When L12 TiAl3 (Pm-3m) is calculated with DFT-LDA, the mean atomic volume is 14.9 A^3/atom.
When Ga₂Al₃As₃Sb₂ (Imm2) is calculated with HSE, the unit-cell parameter a is 4.154 Å, the lattice constant b is 4.158 Å, the c-axis length is 29.36 Å, the ρ is 4.510 g/cm³, the average nearest-neighbor distance is 2.531 Å and the shortest As–neighbor distance in the first coordination shell is 2.486 Å.
When lithium orthovanadate (P-43m) is calculated with HSE, the calculated band-gap energy is 5.51 eV. In experiments on Li3VO4 (Pmn21), the optical gap is 3.87 eV (single crystal, UV-visible transmission edge).
When IBrCl2 (P-1) (at 8 GPa) is calculated with DFT-LDA, the calculated lowest direct bandgap is 0.925 eV.
When La4AuAl (P4/mmm) is calculated with r²SCAN, the unit-cell parameter a is 3.911 Å, the c-axis length is 11.58 Å, the ρ is 7.308 g/cm³, the average nearest-neighbor distance is 3.260 Å and the mean nearest-neighbour (NN) distance of gold for a coordination number of 8 is 3.254 Å.
When Cs₄Cu₃Ag (Pmm2) is calculated with HSE, the calculated band-gap energy is 0.00 eV.
We ran HSE on NbCu₂Al (P4mm) and found that its density of states N(E) averaged over approximately E_F ± 0.2 eV is 0.290 states/eV per atom and its average Fermi velocity is 7.096 10⁵ m/s.
When Rb₂TeF₄Br₂ (I4/mmm) is calculated with SevenNet-l3i5 (machine-learned potential), the mean atomic volume is 29.0 A^3/atom.
When Al₄TeS₅ (P1) is calculated with GGA-PBEsol (remark: doubtful), the direction-averaged hole mass m_h (harmonic mean) is 0.952 m_0.
When Hf₂CuH₂ (I4/mmm) is calculated with HSE (remark: doubtful: it relaxed to a cell whose proportions differ from the given one's by over 8%; without LO-TO splitting), the maximum zone-center phonon frequency (no LO-TO splitting) is 1297 cm^-1.
When Y₂ErAuZn₂ (P-3m1) is calculated with GGA-PBEsol, the mean atomic volume is 21.9 A^3/atom.
We ran HSE on K2CoO2F (P-3m1) and found that its calculated band-gap energy is 4.00 eV.
When VTaNbC₃ (P-3m1) is calculated with r²SCAN, the density of states N(E) averaged over approximately E_F ± 0.4 eV is 0.405 states/eV per atom.
When gallium selenide (C2/m) is calculated with r²SCAN+D3(BJ), the calculated band-gap energy is 1.32 eV. Experimentally, GaSe (layered) has a band gap of 2.05 eV.
We ran r²SCAN on ScLiS₂ (R-3m) and found that its mean atomic volume is 22.7 A^3/atom.
When Zn₂AlBiO₆ (R3) is calculated with HSE, the mean atomic volume is 10.8 A^3/atom.